DFT results

antimony (Sb) (space group No. 229), at 4 GPa by SevenNet-l3i5 (machine-learned potential) => cell volume per atom 25.7 A^3/atom [experiment: Sb (R-3m) at ambient pressure: volume 30.20 Å³/atom (diffraction)]